First-principles data

Q: What does SevenNet-0 (machine-learned potential) give for rhombohedral GeSi4C4Sn in R3m (-0.8% biaxial strain in the (0001) plane)?
A: The mean atomic volume is 13.3 Å³ per atom.

Task: estimate the DFT-PBEsol result for orthorhombic SnSi2O6 in C222 (at 2 GPa) (remark: doubtful).
Answer: hole conductivity effective mass (directional harmonic mean) 1.791 m_0

Q: What does DFT-PBE give for orthorhombic In3GaSb3As in Amm2?
A: The mean atomic volume is 33.6 Å³ per atom.

Q: What does PBE+D3(BJ) give for trigonal Ga3PAs2 in P3m1 (+0.5% biaxial strain in the (0001) plane)?
A: The theoretical E_gap is 0.48 eV.

Q: What does DFT-r2SCAN give for zinc-blende SnC?
A: The total-energy difference E − E_R3m is 0.65 meV per atom.

Q: What does DFT-PBE give for CuZn2AlSe4 in I-42m?
A: The lowest zone-center optical phonon frequency (negative if imaginary) is 63.10 cm^-1.

Q: What does PET-OMat-S (machine-learned potential) give for Cr5FeSe3Te3 in P3m1 (-0.5% biaxial strain in the (0001) plane)?
A: The mean atomic volume is 20.7 Å³ per atom.

Task: estimate the PET-OMAD-S (machine-learned potential) result for trigonal MgCd3S2Te2 in P3m1 (remark: without LO-TO splitting).
Answer: maximum zone-center phonon frequency (no LO-TO splitting) 342 cm^-1

Task: estimate the DFT-PBE result for cubic Ni3Fe in Fm-3m.
Answer: crystallographic density D_x 8.582 g/cm³, mean nearest-neighbour distance 2.443 Å, a-axis length 5.641 Å and shortest interatomic distance involving Ni 2.443 Å

Q: What does PET-OMat-S (machine-learned potential) give for Al2Ni3P in R-3m?
A: The mean atomic volume is 12.1 Å³ per atom.

Task: estimate the DFT-PBEsol result for C14 TiZn2 (+3% biaxial strain in the (0001) plane).
Answer: mean atomic volume 14.9 Å³ per atom
When unstrained TiZn2 (P63/mmc) is measured, the volume is 15.19 Å³/atom (diffraction).

Q: What does MACE-MPA-0 (machine-learned potential) give for hexagonal V4ZnPbC2 in P-6m2?
A: The incompressibility is 159 GPa.